Calculated properties

We ran r²SCAN on neutral antisite Sb on the Rh sublattice in cubic RhVSb (F-43m) (vs. pure elements, 24 atoms/cell) and found that its defect formation enthalpy ΔH$_{f}$ is 4.25 eV.
When the tetragonal TaNiO$_{4}$(110) surface (I4$_{1}$md) (11.6 Å thick) is calculated with HISS (remark: doubtful: it includes the strain energy of another functional's geometry), the specific surface energy is 1.04 J m-2.
We ran GGA-PBEsol on the tetragonal MoV$_{2}$O$_{6}$(001) surface (P4$_{2}$/mnm) (8.2 Å thick) and found that its work function Φ is 4.34 eV.
We ran r²SCAN+rVV10 on chalcopyrite AGS and found that its computed max. energy gap near E$_{F}$ is 1.530 eV and its computed energy separation between the highest filled and lowest empty states is 1.530 eV. Measurements on AgGaS2 (I-42d) find a band gap of 2.62 eV (298 K).
We ran LDA on tetragonal KCsS (P4/nmm) and found that its average electron effective mass is 0.35 m0.
We ran r²SCAN on the (100) surface of UCoP2 (P4/nmm) (5.5 Å film) (remark: doubtful: the cell isn't fully relaxed) and found that its computed bandgap is 0.00 eV.
When cubic TaTl$_{3}$S$_{4}$ (I-43m) is calculated with r²SCAN, the a is 7.747 Å. Experimentally, it has a = 7.67 Å (diffraction).
When tetragonal ordered PdGe$_{0.5}$Si$_{0.5}$ (P4mm) is calculated with r²SCAN, the a is 3.447 Å, the c-axis length is 5.044 Å, the mass density is 8.690 g/cm³, the mean NN distance is 2.493 Å and the minimum nearest-neighbour distance is 2.489 Å.
We ran LDA on the monoclinic InSc$_{2}$N$_{3}$(010) surface (C2/c) (14.4 Å thick) and found that its computed minimum direct energy gap is 0.486 eV.
When orthorhombic Zn$_{2}$Au$_{2}$PdNi$_{3}$ (Fmmm) is calculated with r²SCAN (remark: doubtful: the cell and its end members may not have kept one structure), the excess enthalpy over a mechanical mixture of P4/mmm Ni$_{2}$AuZn and P4/mmm Pd$_{2}$AuZn is 22.25 meV per atom.
We ran MS0 on rhombohedral NiF$_{3}$ (nickel trifluoride) (R-3) and found that its largest single-site spin moment (m$_{max}$) is 1.375 μ_B.
When Al incorporated on the Si sublattice (site 5 of 5) in trigonal Sn$_{4}$Ge$_{3}$Si$_{5}$ (P3m1) (site fraction 1/15) is calculated with r²SCAN, the a is 4.146 Å, the c-axis length is 20.57 Å, the average distance from the dopant site to its 4 nearest neighbors is 2.517 Å and the atomic volume change ΔΩ/Ω$_{0}$ is 0.226 %.
We ran GFN1-xTB (tight binding) on a neutral missing S atom (site 5 of 5) in monoclinic ReMo$_{3}$S$_{5}$Se$_{3}$ (Cm) (simulation box of 24 atoms) (remark: doubtful: it relaxed to a cell whose proportions differ from the given one's by over 8%) and found that its density of states within about 0.4 eV of the Fermi energy is 0.406 states/eV per atom.
We ran GGA-PBEsol on Co3Pd3Ni (R3m) and found that its net magnetic moment μ is 0.96 μB/atom.
We ran HSE on Ru incorporated on the Ga sublattice in GaP (gallium(III) phosphide) (site fraction 1/27) and found that its largest single-site spin moment (m$_{max}$) is 0.380 μ_B.
We ran HSE on Ta5W4Pd (P4/mmm) and found that its density of states within about 0.2 eV of the Fermi energy is 0.564 states/eV per atom.